Crystal; Symmetry; System; Theory; Remark; Result; expt.
SbSe2; C2/c, #15; -; DFT (PBEsol); -; mean atomic volume 28 A^3/atom; -
CdZn6O7; Imm2; -; MACE-MPA-0 (machine-learned potential); without LO-TO splitting; highest phonon wavenumber at q = 0 (without LO–TO splitting) 514 cm^-1; -
HfZrFe2Al2; P-62m, #189; -; DFT (PBEsol); -; "density of states within about 0.4 eV of the Fermi energy 0.851 states/eV per atom; spin polarization near the Fermi level 3.14 %; max. atomic spin moment m_s 0.616 μB"; -
TaSbO5; I4mm; -; DFT (PBE); -; formation energy -1.9 eV per atom; -
ordered In0.5Ga0.5Se; R3m, #160; -; GW (G0W0 from PBE); -; calculated minimum direct band gap 1.107 eV; -
ordered PbTe0.5Se0.5; -; ultrathin sheet; DFT (r2SCAN); doubtful; ionization energy 4.6 eV; -
ordered CoGe0.5Si0.5; Pmn21, #31; -; DFT-LDA; doubtful: it includes the strain energy of another functional's geometry; formation energy -0.4 eV per atom; -
MgZnO2; R-3m; -3% uniaxial strain along [0001], other dimensions held; DFT-LDA; -; calculated band-gap energy 3.2 eV; MgZnO2 (alloy, P63mc): band gap = 4.5 eV (film)